Calculated properties

When Hg2Mg4S3Se3 (space group P3m1, #156) is calculated with TASK, the orientationally averaged effective hole mass (harmonic average) is 0.501 m0.

When Co3B2 (space group P4/mbm, #127) (under an applied pressure of 6 GPa) is calculated with PBEsol+DMFT, the calculated band-gap energy is 0.00 eV.

When C5H13O3P (space group P21/c, #14) (under an applied pressure of 1 GPa) is calculated with LDA, the conduction-band effective mass is 0.71 m0.

Experiment gives unstrained NbCo2 (MgCu2 type, Fd-3m) a band gap of 0 eV (a metal, no gap). When NbCo2 (space group P63/mmc, #194) (-1.5% [0001] uniaxial strain) is calculated with HISS, the calculated band-gap energy is 0.00 eV.

When Mn2Ir2Co2GaSi (space group P-4m2) (+0.75% biaxial strain in the (001) plane) is calculated with HSE, the average volume per atom is 13.0 Å3/atom.

We ran PET-MAD-S 1.6 (machine-learned potential) on Al3P2As (space group P3m1, #156) (under an applied pressure of 4 GPa) and found that its average volume per atom is 20.3 Å3/atom.

We ran GGA-PBEsol on Pb4Sn2S3Se3 (space group Cm) and found that its Hill shear modulus is 28.28 GPa, its aggregate Young's modulus Y (VRH) is 71.30 GPa, its Poisson's ratio from the Hill-averaged bulk and shear moduli is 0.261, its aggregate compressional wave velocity VP is 3.453 km/s and its shear sound speed (polycrystalline) is 1.964 km/s.

When Ta2VWC3 (space group Cm, #8) is calculated with r²SCAN, the density of states within about 0.2 eV of the Fermi energy is 0.337 states/eV per atom.

We ran HSE on Ta3VC2P2 (space group P-3m1, #164) and found that its heat of formation is -0.87 eV atom⁻¹.

We ran GGA-PBEsol on CaCo2Pb2 (space group I4/mmm) and found that its elastic tensor component C33 is 117.0 GPa, its elastic tensor component C44 is 21.41 GPa, its Poisson's ratio from the Hill-averaged bulk and shear moduli is 0.360, its aggregate compressional wave velocity VP is 3.391 km/s, its shear sound speed (polycrystalline) is 1.584 km/s and its elastic Debye temperature θD is 193.4 K.

We ran PET-OMat-S (machine-learned potential) on Sc5SiTe4 (space group I4/m, #87) and found that its average volume per atom is 24.8 Å3/atom.

Experiment gives SiC (P3m1) a volume of 10.33 Å³/atom (diffraction). We ran CHGNet 0.3.0 (machine-learned potential) on 36H-silicon carbide (space group P3m1, #156) and found that its average volume per atom is 10.5 Å3/atom.

We ran LDA on AlGaV2O8 (space group Cm, #8) (lattice fixed to that of AlGaNb2O8) and found that its calculated smallest direct gap is 2.151 eV.

We ran PET-OMat-S (machine-learned potential) on In3Al2P3As2 (space group Cm, #8) and found that its compression modulus is 62 GPa.

When TaTi3V6W2 (space group R-3m) (R-3m order with 50% unlike pairs) is calculated with HSE (remark: doubtful: it includes the strain energy of another functional's geometry), the configurational energy (R3m ordering taken as zero) is -0.179 meV per atom.

We ran HSE on PbIn2SnO6 (space group R-3, #148) (remark: doubtful: two programs disagree under PBEsol) and found that its orientationally averaged effective hole mass (harmonic average) is 1.321 m0.